YVO4 (yttrium vanadate) (I41/amd, #141) was studied in LAK, where its lattice constant a equals 7.168 Å and its lattice constant c equals 6.341 Å. Measurements on YVO4 (I41/amd) find a = 7.105, c = 6.29 Å (wakefieldite). Ca2CuO3 (Immm) was studied in B3LYP, where its lattice constant a equals 3.292 Å, its lattice constant b equals 3.802 Å and its lattice constant c equals 12.299 Å. In experiments on Ca2CuO3 (Immm), a = 3.259, b = 3.779, c = 12.239 Å (diffraction, on the paper's own axes). bertrandite Be4Si2O7(OH)2 was studied in PBE0, where its lattice constant a equals 8.720 Å, its lattice constant b equals 15.308 Å and its lattice constant c equals 4.572 Å. Experiment gives it a = 8.713, b = 15.268, c = 4.568 Å (diffraction, on the paper's own axes). Within LAK, LuNi2B2C (lutetium nickel borocarbide) (I4/mmm, #139) is found to have a lattice constant a of 3.476 Å and a lattice constant c of 10.656 Å. As measured, LuNi2B2C (I4/mmm) has a = 3.464, c = 10.631 Å (diffraction).